formula & space group & system & experimental value & theory & volume [Å³ per atom] \\
\hline
rutile hafnium dioxide & - & at 6 GPa & HfO2 (P21/c) at ambient pressure: volume 11.53 Å³/atom (diffraction) & GGA-PBEsol & 12.0 \\
tetragonal Ca2 Cu1 O4 Sb1 & No. 123 & - & - & GGA-PBE & 14.0 \\
tetragonal ordered Sn$_{0.5}$Ge$_{0.5}$Se$_{0.5}$Te$_{0.5}$ & No. 123 & - & - & PET-OMat-S (machine-learned potential) & 27.9 \\
GaBAsSb & R3m & - & - & DFT-LDA & 19.0 \\